Simulation summary

PET-MAD-S 1.6 (machine-learned potential) run on rock-salt CV (remark: without LO-TO splitting) finished: highest Γ-point phonon frequency = 510 cm-1
PBEsol run on BaO9Ru3Sr2 (space group #123), (100)-plane biaxial strain: +1% (remark: doubtful) finished: density of states within about 0.4 eV of the Fermi energy = 0.826 states/eV per atom, largest local spin magnetic moment μ_spin = 0.000 μ_B, E_strained − E_unstrained = 14.43 meV per atom, DOS spin polarization near E_F = 0.13 %
LDA run on calcite-type BO3Sc, (0001)-plane biaxial strain: +2.4% finished: E_strained − E_unstrained = 12.54 meV per atom, ⟨σ_∥⟩ (tension positive) = 8.586 GPa
LDA run on TiNiSi (space group F-43m) finished: hole eff. mass (directional harmonic avg.) = 1.176 m_e
GW (G0W0 from PBE) run on zinc-blende InP (space group F-43m), -1.5% biaxial strain in the (001) plane finished: theoretical E_gap = 1.0 eV; vs measured: unstrained InP (F-43m): band gap = 1.35 eV (300 K)
optB86b-vdW run on hexagonal diamond Sn (space group P63/mmc) (remark: doubtful) finished: density of states within about 0.2 eV of the Fermi energy = 0.056 states/eV per atom
PBEsol run on α-Ti finished: crystallographic density D_x = 4.752 g/cm^3, mean distance to the closest neighbouring atom = 2.841 Å, lattice parameter a = 2.901 Å, unit-cell parameter c = 4.590 Å, mean bond length between the Ti site and its 12 nearest neighbours = 2.871 Å; vs measured: density = 4.51 g/cm³ (α, hexagonal close-packed, 298 K), a = 2.95, c = 4.686 Å
PBEsol run on InAlGa2As2Bi2 (space group Pm), +1.2% shear strain between [001] and [010] finished: E_strained − E_unstrained = 0.306 meV per atom, shearing stress (τ) = 0.283 GPa
PBEsol run on Hg2S6TeZn5 (space group #160), (0001)-plane biaxial strain: -2% finished: out-of-plane strain normal to (0001) = 1.520 %
PBEsol run on double perovskite Cl6Cs2LaNa finished: crystallographic density D_x = 3.280 g/cm^3, mean distance to the closest neighbouring atom = 2.946 Å, lattice parameter a = 10.91 Å, mean bond length between the La site and its 6 nearest neighbours = 2.736 Å; vs measured: a = 10.992 Å (elpasolite (cubic K2NaAlF6 type), powder X-ray diffraction); Cl6Cs2LaNa (elpasolite, Fm-3m): density = 3.26 g/cm³ (single crystal, Ce-doped)
LDA run on InN3ScY (space group #156), +2.4% [11-20]/[0001] shear strain (remark: doubtful) finished: electron band mass = 0.48 m_e
SCAN run on L11 CuPt, (0001)-plane biaxial strain: +1% finished: atomic volume = 13 Å³ per atom
r2SCAN run on KTlBr2 (space group P-3m1) finished: heat of formation = -1.6 eV per atom
PBE run on CdO, two-dimensional crystal finished: mean distance to the closest neighbouring atom = 2.230 Å, distance between the outermost atomic planes = 0.239 Å, lattice parameter a = 4.453 Å, mean bond length between the Cd site and its 4 nearest neighbours = 2.230 Å
rev-vdW-DF2 run on O5Sb2 (space group #63) finished: atomic volume = 15 Å³ per atom; vs measured: O5Sb2 (C2/c): volume = 11.37 Å³/atom (diffraction)
HSEsol run on ottemannite S3Sn2, (010)-plane biaxial strain: +3% finished: theoretical E_g (direct) = 1.444 eV
LDA run on AsInNiZn (space group #156) finished: theoretical E_gap = 0.0 eV
LAK run on GeSi3 (space group #42) finished: atomic volume = 22 Å³ per atom
r2SCAN run on CSiZr2 (space group #59) finished: heat of formation = -0.8 eV per atom
PBE run on InFeO3 (space group Pm-3m), on the lattice of LaFeO3 finished: density of states within about 0.2 eV of the Fermi energy = 0.474 states/eV per atom, DOS spin polarization near E_F = -43.64 %, largest local spin magnetic moment μ_spin = 2.623 μ_B
PET-OMat-S (machine-learned potential) run on HfRu4Si4Ti (space group #123) finished: heat of formation = -0.6 eV per atom
SevenNet-0 (machine-learned potential) run on fcc Rh finished: longitudinal sound velocity v_l (polycrystalline) = 5.298 km s⁻¹, transverse sound velocity v_t of the polycrystalline aggregate = 2.287 km s⁻¹, Θ_D (elastic) = 317.3 K; vs measured: longitudinal speed of sound = 6190 m/s, transverse speed of sound = 3470 m/s, or 3.47 km/s, Debye temperature = 480 K (compiled low-temperature limit)
PBE+D3(BJ) run on Mo2SeTe3 (space group #156), (0001)-plane biaxial strain: -0.75% finished: hole eff. mass (directional harmonic avg.) = 2.206 m_e, E_strained − E_unstrained = 1.508 meV per atom, ⟨σ_∥⟩ (tension positive) = -1.327 GPa
PBEsol run on Mo3NiRu6 (space group #156), +1% uniaxial deformation along [1-100] finished: density of states within about 0.2 eV of the Fermi energy = 1.059 states/eV per atom, E_strained − E_unstrained = 1.094 meV per atom, uniaxial stress (tension positive) = 2.845 GPa